DFT results

PET-OMAD-S (machine-learned potential) run on tetragonal SnAl₂HfO₆ (P4/mmm), at 6 GPa finished: volume = 9.7 Å³/atom
revPBE run on orthorhombic ZrGeO₄ (Cmmm) finished: volume = 11.8 Å³/atom; vs expt.: ZrGeO4 (I41/a): volume 10.41 Å³/atom (diffraction)
r2SCAN run on orthorhombic AuSn₂Sb₂ (C222) finished: volume = 26.4 Å³/atom
r2SCAN run on trigonal Sn₅Si (P-3m1) finished: volume = 32.6 Å³/atom
AM05 run on hexagonal BN (P6₃/mmc) finished: volume = 5.3 Å³/atom; vs expt.: BN (F-43m): volume 5.91 Å³/atom (diffraction)
PBE run on BaTiO3 (Amm2), -3% biaxial strain in the (010) plane finished: volume = 12.9 Å³/atom; vs expt.: unstrained BaTiO3 (Amm2): volume 12.85 Å³/atom (diffraction)
PBE run on orthorhombic LuNbSi₂ (Pmc2₁) finished: volume = 17.3 Å³/atom
PBEsol run on monoclinic Pd₃As₂Se₂ (C2/m) finished: volume = 18.2 Å³/atom